Formula	Symmetry	System	Theory	Remark	Result	observed
MnFeIrSi	No. 129	-	r2SCAN meta-GGA	-	formation energy -0.40 eV per atom	-
Sc4SnSb3	No. 221	gap: HSE06, wavelength: 200, period: 100, width: 30, height: 150	Meep, on r²SCAN	-	wire-grid extinction ratio at 200 nm 20.1 dB; wire-grid transmittance at 200 nm 32 %	-
CuHg2AlTe4	No. 121	temperature: 300	r2SCAN meta-GGA	-	lattice thermal conductivity in its best direction at 300 K by the Boltzmann equation in r2SCAN 1.68 W/(m K); mean lattice thermal conductivity with one isotope of each element at 300 K by the Boltzmann equation in r2SCAN 1.47 W/(m K); share of the heat-carrying phonons' scattering that is by four-phonon collisions in r2SCAN at 300 K 28 %; free path beyond which half of the heat is carried at 300 K by the Boltzmann equation in r2SCAN 25.6 nm; lattice thermal conductivity along a at 300 K by the Boltzmann equation in r2SCAN 1.68 W/(m K); lattice thermal conductivity along b at 300 K by the Boltzmann equation in r2SCAN 1.68 W/(m K)	-
Zr7TaN8	No. 194	-	anisotropic Eliashberg theory in r²SCAN	-	superconducting temperature by anisotropic Eliashberg theory in r2SCAN 5.4 K	-
Hg2MoO4	No. 13	-	r²SCAN with independent particles and HSE06's gap	-	Abbe number 17.2; spread of the onset of absorption between polarisations 0.31 eV; electronic permittivity by independent particles 4.07; limiting solar efficiency of a film 500 nm thick 0.0 %; absorption coefficient at 589 nm 0.00 per μm	-
AgFeV2O7	No. 2	-	r²SCAN+U	-	shear modulus 37 GPa; Young's modulus 97 GPa	-
Zr2BSe	No. 166	-	r2SCAN meta-GGA	-	magnetic moment 0.00 μB per atom	-
KNa2AgAu2Se3	No. 12	-	r²SCANh	-	calculated band gap 2.86 eV	-
SrPtSb	No. 187	-	r²SCAN+rVV10	-	shear modulus 29 GPa; Young's modulus 76 GPa	-
FeAlBP3O12	No. 147	-	PBE0	the magnetic order is undecided	magnetic moment 0.00 μB per atom	-
Ag2Al7	No. 162	-	r2SCAN meta-GGA	-	bulk modulus 96 GPa	-
WIrPt	Imm2	-	linear response in r²SCAN	-	electron-phonon coupling λ in r2SCAN 0.51	-
(01-15)-oriented NiFe2PdO6 surface	No. 146	-	r²SCAN+U	may be polar	surface energy 1.61 J/m²	-
Y2Sc2Te2Se3S2	No. 2	temperature: 600, bands: hse06, carriers: holes, doping: 19	strained cells' stresses (r²SCAN)	-	longitudinal modulus, as AMSET was given it 88 GPa	-
(10-1)-oriented Cs4RbSiBiAs2 surface	No. 11	-	r2SCAN meta-GGA	-	surface energy 0.15 J/m²	-
MgAs2	I4122	-	r²SCAN+rVV10	-	density 4.04 g/cm³; energy above competing phases 48 meV/atom; cohesive energy 3.06 eV/atom	-
Y5AsTe4	No. 139	-	r²SCAN+rVV10	-	volume 28.1 Å³ per atom	-
Li5Sn2Bi	No. 129	-	r2SCAN meta-GGA	-	volume 19.9 Å³ per atom	-
TlY2Cu3O6	No. 12	temperature: 300, grain: 50	HSE06 hybrid DFT	-	lattice thermal conductivity in its best direction at 300 K by the Boltzmann equation in HSE06 16.31 W/(m K); mean lattice thermal conductivity with one isotope of each element at 300 K by the Boltzmann equation in HSE06 11.13 W/(m K); share of the heat-carrying phonons' scattering that is by four-phonon collisions at 300 K by the Boltzmann equation in HSE06 9.0 %; free path beyond which half of the heat is carried at 300 K by the Boltzmann equation in HSE06 117.0 nm; lattice thermal conductivity along a at 300 K by the Boltzmann equation in HSE06 8.75 W/(m K); lattice thermal conductivity along b at 300 K by the Boltzmann equation in HSE06 8.13 W/(m K)	-
ordered MgTe0.5S0.5	No. 160	-	r²SCAN+rVV10	-	calculated Kane energy of the transition across the least direct gap 0.90 eV	-
Nd4MgGa6Al6	Im-3m	-	a learned potential, on a structure that the potential relaxed and DFT didn't	-	volume by a learned potential, on a structure that it relaxed and DFT didn't 20.14 Å³ per atom; formation energy by a learned potential, on a structure that it relaxed and DFT didn't -0.514 eV per atom; energy above rivals by a learned potential, on a structure that it relaxed and DFT didn't 17 meV per atom	-
Y2NbC2	No. 164	-	vdW-DF3-opt2	-	volume 16.8 Å³ per atom	-
LiAgMgGeTe4	No. 82	-	r²SCAN with the gap of HSE06, with independent particles	-	film's extinction coefficient k at 248 nm 1.60; film's refractive index n at 248 nm 2.69	-
(110)-oriented type-I clathrate Ba4Cu3Si20 surface	-	-	r2SCAN meta-GGA	-	surface energy 0.96 J/m²	-
SrLaCuS3	Pnma	-	HSE06 hybrid DFT	-	calculated least direct gap 2.03 eV; calculated band gap with spin-orbit coupling 2.03 eV; density 4.77 g/cm³; energy above competing phases -19 meV/atom	SrLaCuS3 (alloy, Pnma): band gap = 1.86 eV (diffuse reflectance)
TiTa2Re2	No. 139	-	DFT (PBEsol)	-	volume 15.8 Å³ per atom	-
(100)-oriented Tl2Sb2O(PO4)2 surface	No. 18	-	r2SCAN meta-GGA	-	surface energy 0.20 J/m²	-
BaPdF4	No. 36	-	r²SCAN+rVV10	-	magnetic moment 0.00 μB per atom	-
LiPdCrO4	P4122	-	r²SCAN+U	-	density 5.17 g/cm³; energy above competing phases -9 meV/atom	-
Cd2AsP	P212121	-	r²SCAN+rVV10	-	bulk modulus 67 GPa	-
ZnSiAs2	R3m	-	r²SCAN+rVV10	-	bulk modulus 72 GPa	-
Tc5Si3	No. 140	-	isotropic Eliashberg theory in PBEsol	-	superconducting temperature by isotropic Eliashberg theory 11.7 K	-